DFT results

Within derived from a Pourbaix diagram (r2SCAN, with tabulated energies of ions and oxides), NiAs-type nickel(II) telluride is found to have a maximum Pourbaix decomposition energy per Ni atom at pH 14 from −0.2 to 0.2 V of 0.35 eV.
breithauptite (nickel antimonide) [P6₃/mmc, No. 194] was studied in derived from a Pourbaix diagram (r2SCAN, with tabulated energies of ions and oxides), where its maximum Pourbaix decomposition energy per Ni atom at pH 14 from −0.2 to 0.2 V equals 0.21 eV.